cubic Laves phase lanthanum dialuminide in No. 227; PET-OMat-S (machine-learned potential); G_Hill: 47.41 GPa; Hill Young's modulus E_H: 113.5 GPa; C11: 139.2 GPa; C12: 24.21 GPa; C44: 41.66 GPa; vs experiment: C11 144 GPa
Cd3ZnS4 in P-43m; r²SCAN; G_Hill: 20.81 GPa; Hill Young's modulus E_H: 56.44 GPa; C11: 81.09 GPa; C12: 57.32 GPa; C44: 30.29 GPa
rhombohedral Co6MnO8 in No. 166; MACE-MPA-0 (machine-learned potential) (remark: doubtful); G_Hill: 61.40 GPa; Hill Young's modulus E_H: 159.1 GPa; Poisson's ratio (Hill): 0.295; polycrystalline longitudinal sound velocity: 6.136 km/s; transverse sound velocity v_t of the polycrystalline aggregate: 3.307 km/s; Debye temperature Θ_D from the average sound velocity: 500.7 K
cubic Ta4FeTe4Se4 in No. 216; MACE-MPA-0 (machine-learned potential) (remark: not the ground state); G_Hill: 28.12 GPa; Hill Young's modulus E_H: 74.30 GPa; C11: 103.7 GPa; C12: 51.92 GPa; C44: 29.72 GPa; Poisson's ratio (Hill): 0.321
orthorhombic selenium in No. 51; PET-OMAD-S (machine-learned potential); G_Hill: 12.53 GPa; Hill Young's modulus E_H: 34.97 GPa; Poisson's ratio (Hill): 0.396; polycrystalline longitudinal sound velocity: 3.474 km/s; transverse sound velocity v_t of the polycrystalline aggregate: 1.445 km/s; Debye temperature Θ_D from the average sound velocity: 174.1 K; vs experiment: Se (amorphous): Young's modulus 10 GPa, Poisson's ratio 0.315 (ultrasonic sound velocity), longitudinal speed of sound 1.83 km/s, transverse speed of sound 0.96 km/s (290 K); Se (gray, P3121): shear modulus 6.46 GPa; Se (phase not stated): Debye temperature 150 K (calorimetric, at T about half the Debye temperature)
rhombohedral SrHfC3N6 in No. 146; PET-OMAD-S (machine-learned potential); G_Hill: 19.16 GPa; Hill Young's modulus E_H: 48.83 GPa; C11: 52.86 GPa; C12: 29.06 GPa; C13: 17.98 GPa; C33: 92.45 GPa
tetragonal magnesia in No. 136; GGA-PBEsol; G_Hill: 37.15 GPa; Hill Young's modulus E_H: 100.5 GPa; C11: 126.2 GPa; C12: 98.21 GPa; C13: 98.59 GPa; vs experiment: MgO (Fm-3m): Young's modulus 310 GPa (ceramic, typical value); MgO (periclase, Fm-3m): shear modulus 131 GPa (298 K, VRH aggregate from single-crystal moduli)
γ-silicon nitride in No. 227; CHGNet 0.3.0 (machine-learned potential); G_Hill: 143.3 GPa; Hill Young's modulus E_H: 359.7 GPa; relative total energy (P63/m phase taken as zero): 152.1 meV/atom; Poisson's ratio (Hill): 0.255; calculated Vickers hardness (empirical relation): 21.64 GPa; polycrystalline longitudinal sound velocity: 10.50 km/s; vs experiment: shear modulus 148 GPa (γ, spinel, nanoindentation), Young's modulus 583.8 GPa (cubic spinel (gamma), ceramic, Brillouin scattering), Poisson's ratio 0.28 (γ, 298 K), hardness 35.3 GPa (cubic spinel (c-Si3N4, γ)), longitudinal speed of sound 12.55 km/s (cubic spinel (gamma), ceramic, Brillouin scattering)
BN in Fm-3m; GGA-PBEsol; G_Hill: 342.6 GPa; Hill Young's modulus E_H: 800.1 GPa; C11: 577.2 GPa; C12: 313.1 GPa; C44: 634.7 GPa; vs experiment: BN (cubic, F-43m): shear modulus 409 GPa (isotropic average); BN (phase not stated): Young's modulus 85.5 GPa (ceramic, 298 K, parallel to grain)
rhombohedral ordered GeS0.5Se0.5 in No. 166; MACE-MPA-0 (machine-learned potential); G_Hill: 32.61 GPa; Hill Young's modulus E_H: 83.86 GPa; C11: 106.3 GPa; C12: 35.96 GPa; C13: 53.01 GPa; C33: 90.22 GPa
rhombohedral MgCdZrGeO6 in No. 146; SevenNet-0 (machine-learned potential); G_Hill: 74.89 GPa; Hill Young's modulus E_H: 195.1 GPa; C11: 281.5 GPa; C12: 124.7 GPa; C13: 109.0 GPa; C33: 240.6 GPa
Sc5YN6 in P2/m; PET-MAD-S 1.6 (machine-learned potential); G_Hill: 155.0 GPa; Hill Young's modulus E_H: 362.7 GPa
c-silicon; LDA; G_Hill: 65.84 GPa; Hill Young's modulus E_H: 161.0 GPa; C11: 163.9 GPa; C12: 63.08 GPa; C44: 78.70 GPa; vs experiment: shear modulus 66.2 GPa, Young's modulus 162 GPa, C11 165.7 GPa (cubic, single crystal), C12 65.2 GPa (single crystal, 300 K), C44 79.6 GPa (cubic, single crystal, 298 K)
tetragonal RhCuAl2 in No. 123; PET-OMat-S (machine-learned potential); G_Hill: 54.17 GPa; Hill Young's modulus E_H: 144.7 GPa; C11: 178.5 GPa; C12: 127.9 GPa; C13: 133.5 GPa; C33: 175.9 GPa
orthorhombic germanium monoselenide; LDA; G_Hill: 24.99 GPa; Hill Young's modulus E_H: 62.14 GPa; Poisson's ratio (Hill): 0.243
cubic silver(I) iodide in No. 225; PET-OMAD-S (machine-learned potential); G_Hill: 12.38 GPa; Hill Young's modulus E_H: 33.87 GPa; C11: 69.29 GPa; C12: 29.22 GPa; C44: 8.88 GPa; Poisson's ratio (Hill): 0.367; vs experiment: AgI (β, P63mc): shear modulus 4.4 GPa, Young's modulus 12 GPa, Poisson's ratio 0.4
monoclinic TaSi4CGe4 in No. 8; PET-MAD-S 1.6 (machine-learned potential); G_Hill: 37.27 GPa; Hill Young's modulus E_H: 97.95 GPa; Poisson's ratio (Hill): 0.314; polycrystalline longitudinal sound velocity: 5.179 km/s; transverse sound velocity v_t of the polycrystalline aggregate: 2.695 km/s; Debye temperature Θ_D from the average sound velocity: 334.8 K
monoclinic ordered Hf0.5Zr0.5VSi2 in No. 6; PET-OMat-S (machine-learned potential); G_Hill: 95.02 GPa; Hill Young's modulus E_H: 236.8 GPa
rhombohedral ordered Sc0.5In0.5N in No. 166; MACE-MPA-0 (machine-learned potential); G_Hill: 102.3 GPa; Hill Young's modulus E_H: 255.4 GPa; C11: 334.8 GPa; C12: 106.3 GPa; C13: 78.89 GPa; C33: 325.4 GPa
trigonal SnPtS4 in No. 164; PET-OMAD-S+D3(BJ) (machine-learned potential) (remark: doubtful: it relaxed to a cell whose proportions differ from the given one's by over 8%); G_Hill: 32.52 GPa; Hill Young's modulus E_H: 82.85 GPa; C11: 172.2 GPa; C12: 62.35 GPa; C13: 43.47 GPa; C33: 45.55 GPa
monoclinic Pb2CGe in No. 8; PET-MAD-S 1.6 (machine-learned potential); G_Hill: 27.53 GPa; Hill Young's modulus E_H: 71.27 GPa; Poisson's ratio (Hill): 0.294; polycrystalline longitudinal sound velocity: 3.363 km/s; transverse sound velocity v_t of the polycrystalline aggregate: 1.816 km/s; Debye temperature Θ_D from the average sound velocity: 206.9 K
HfSi3C2Ge2 in P3m1; PET-MAD-S 1.6 (machine-learned potential); G_Hill: 43.69 GPa; Hill Young's modulus E_H: 118.6 GPa; C11: 204.7 GPa; C12: 91.23 GPa; C13: 86.28 GPa; C33: 337.8 GPa
BaSnZr2O6 in Cmcm; MACE-MPA-0 (machine-learned potential); G_Hill: 72.73 GPa; Hill Young's modulus E_H: 184.0 GPa; Poisson's ratio (Hill): 0.265; polycrystalline longitudinal sound velocity: 6.271 km/s; transverse sound velocity v_t of the polycrystalline aggregate: 3.547 km/s; Debye temperature Θ_D from the average sound velocity: 472.5 K
monoclinic Nb6CN5 in No. 12; PET-OMAD-S (machine-learned potential); G_Hill: 138.5 GPa; Hill Young's modulus E_H: 358.8 GPa; Poisson's ratio (Hill): 0.295; polycrystalline longitudinal sound velocity: 7.577 km/s; transverse sound velocity v_t of the polycrystalline aggregate: 4.083 km/s; Debye temperature Θ_D from the average sound velocity: 616.8 K
triclinic AgGeF6 in No. 2; PET-MAD-S 1.6 (machine-learned potential); G_Hill: 16.22 GPa; Hill Young's modulus E_H: 40.82 GPa; Poisson's ratio (Hill): 0.258; polycrystalline longitudinal sound velocity: 3.264 km/s; transverse sound velocity v_t of the polycrystalline aggregate: 1.864 km/s; Debye temperature Θ_D from the average sound velocity: 261.6 K
Ga3P2As in I-4m2, on the lattice of In3P2As; GFN1-xTB (tight binding); G_Hill: 26.06 GPa; Hill Young's modulus E_H: 59.69 GPa; C11: 64.89 GPa; C12: 6.69 GPa; C13: 12.63 GPa; C33: 58.44 GPa
orthorhombic potassium chromate(VI) in No. 63; GGA-PBEsol; G_Hill: 12.99 GPa; Hill Young's modulus E_H: 34.05 GPa; Poisson's ratio (Hill): 0.310; polycrystalline longitudinal sound velocity: 4.255 km/s; transverse sound velocity v_t of the polycrystalline aggregate: 2.231 km/s
trigonal Pb3Ge13 in No. 156; PET-OMat-S (machine-learned potential); G_Hill: 25.06 GPa; Hill Young's modulus E_H: 63.62 GPa; C11: 79.07 GPa; C12: 29.64 GPa; C13: 25.98 GPa; C33: 92.99 GPa
orthorhombic ordered Ta0.5Nb0.5Sb in No. 44; PET-MAD-S 1.6 (machine-learned potential); G_Hill: 54.38 GPa; Hill Young's modulus E_H: 141.7 GPa; Poisson's ratio (Hill): 0.302; polycrystalline longitudinal sound velocity: 4.374 km/s; transverse sound velocity v_t of the polycrystalline aggregate: 2.328 km/s; Debye temperature Θ_D from the average sound velocity: 278.9 K
tetragonal WTeO6 in No. 99; SevenNet-l3i5 (machine-learned potential); G_Hill: 111.6 GPa; Hill Young's modulus E_H: 271.8 GPa; highest phonon frequency at q = 0 for the cell used in the calculation: 962.0 cm⁻¹; Poisson's ratio (Hill): 0.218; polycrystalline longitudinal sound velocity: 7.213 km/s; transverse sound velocity v_t of the polycrystalline aggregate: 4.331 km/s
WCo3GeSi3 in R3; MACE-MPA-0 (machine-learned potential); G_Hill: 89.48 GPa; Hill Young's modulus E_H: 233.9 GPa; C11: 307.7 GPa; C12: 139.8 GPa; C13: 141.8 GPa; C33: 362.9 GPa
monoclinic PdNiGeSi in No. 11; PET-OMat-S (machine-learned potential); G_Hill: 44.31 GPa; Hill Young's modulus E_H: 119.9 GPa